First-principles data

Calculations on Ba5(BO3)3F (Pnma, No. 62) with r2SCAN yield a gap slope with pressure of 103 meV/GPa, a theoretical gap slope with log volume of -5.71 eV, a theoretical least direct gap slope with log volume of -5.71 eV and a hydrostatic bulk modulus of 55.3 GPa. With r²SCAN+U, we obtain for Mg14NiAlO16 (Pmmm, No. 47) a gap slope with pressure of 32.2 meV/GPa, a theoretical gap slope with log volume of -5.41 eV and a hydrostatic bulk modulus of 168 GPa. With r²SCAN+rVV10, we obtain for C20H20AgF6N4Sb (I-4, No. 82) a gap slope with pressure of -107 meV/GPa, a theoretical gap slope with log volume of 1.31 eV, a theoretical least direct gap slope with log volume of 1.34 eV and a hydrostatic bulk modulus of 12.2 GPa. With r²SCAN+U, we obtain for tetragonal spinel ZnMn2O4 a gap slope with pressure of -13.2 meV/GPa, a theoretical gap slope with log volume of 2.04 eV, a theoretical least direct gap slope with log volume of 2.17 eV, a log moment slope with log volume of 0.21 and a hydrostatic bulk modulus of 154 GPa. In experiments on it, the bulk modulus is 197 GPa (powder, high-pressure X-ray diffraction). With r2SCAN, we obtain for MgMoO4 (I41/amd) a gap slope with pressure of -7.4 meV/GPa, a theoretical gap slope with log volume of 0.72 eV, a theoretical least direct gap slope with log volume of 0.72 eV and a hydrostatic bulk modulus of 96.9 GPa. Calculations on Mn2(SO4)3 (P21/c) with r²SCAN+U yield a gap slope with pressure of 3.0 meV/GPa, a theoretical gap slope with log volume of -0.16 eV, a theoretical least direct gap slope with log volume of -1.09 eV, a log moment slope with log volume of 0.11 and a hydrostatic bulk modulus of 55.0 GPa. With r2SCAN, we obtain for KNaNdTaO5 (P4/nmm, No. 129) (remark: 4f levels left out) a gap slope with pressure of 9.7 meV/GPa, a theoretical gap slope with log volume of -0.80 eV, a theoretical least direct gap slope with log volume of -0.80 eV and a hydrostatic bulk modulus of 81.7 GPa. Calculations on MnTi2O5 (Cmcm, No. 63) with r²SCAN+U yield a gap slope with pressure of -18.8 meV/GPa, a theoretical gap slope with log volume of 3.35 eV, a theoretical least direct gap slope with log volume of 3.33 eV, a log moment slope with log volume of 0.08 and a hydrostatic bulk modulus of 178 GPa. With r²SCAN+U, we obtain for FePd3O6 (Cmmm) a gap slope with pressure of 0.9 meV/GPa, a theoretical gap slope with log volume of -0.18 eV, a theoretical least direct gap slope with log volume of -0.18 eV, a log moment slope with log volume of 0.05 and a hydrostatic bulk modulus of 201 GPa. Calculations on MnO2 (P4_2/m, No. 84) with r²SCAN+U yield a gap slope with pressure of 19.7 meV/GPa, a theoretical gap slope with log volume of -1.81 eV, a theoretical least direct gap slope with log volume of -2.08 eV, a log moment slope with log volume of 0.50 and a hydrostatic bulk modulus of 91.9 GPa. Experimentally, MnO2 (pyrolusite, P42/mnm) has a bulk modulus of 260 GPa (isothermal). With r2SCAN, we obtain for LaV3O9 (P2_1/m, No. 11) a gap slope with pressure of 4.6 meV/GPa, a theoretical gap slope with log volume of -0.28 eV, a theoretical least direct gap slope with log volume of 0.29 eV and a hydrostatic bulk modulus of 61.0 GPa. Calculations on Sr11InP9 (Iba2) with r²SCAN+rVV10 yield a gap slope with pressure of -28.6 meV/GPa, a theoretical gap slope with log volume of 1.26 eV and a hydrostatic bulk modulus of 44.0 GPa. With r2SCAN, we obtain for Ba(N3)Cl (P2_1/m, No. 11) a gap slope with pressure of -14.9 meV/GPa, a theoretical gap slope with log volume of 0.56 eV, a theoretical least direct gap slope with log volume of -0.02 eV and a hydrostatic bulk modulus of 37.5 GPa. With r²SCAN+rVV10, we obtain for C4H9CuNO3 (P2_1/c, No. 14) a gap slope with pressure of -6.9 meV/GPa, a theoretical gap slope with log volume of 0.12 eV, a theoretical least direct gap slope with log volume of 0.10 eV, a log moment slope with log volume of 0.05 and a hydrostatic bulk modulus of 18.1 GPa. With r²SCAN+rVV10, we obtain for RhSeF (C2/m, No. 12) a gap slope with pressure of -6.0 meV/GPa, a theoretical gap slope with log volume of 0.21 eV, a theoretical least direct gap slope with log volume of 0.34 eV and a hydrostatic bulk modulus of 35.7 GPa. With r2SCAN, we obtain for LiSrRhF6 (P312, No. 149) a gap slope with pressure of 13.8 meV/GPa, a theoretical gap slope with log volume of -0.86 eV, a theoretical least direct gap slope with log volume of -1.13 eV and a hydrostatic bulk modulus of 62.2 GPa.